Computed values

smithsonite (ZnCO3) [R-3c]
functional: HSE06
unit-cell edge length a: 4.658 Å
unit-cell edge length c: 15.111 Å
measured: a = 4.652, c = 15.025 Å (calcite type)

orthorhombic SbSBr [Pnma]
functional: revPBE
remark: it relaxed far from the starting structure
unit-cell edge length a: 10.740 Å
unit cell dimension b: 4.074 Å
unit-cell edge length c: 12.089 Å
measured: a = 8.178, b = 3.934, c = 9.7 Å (diffraction, on the paper's own axes)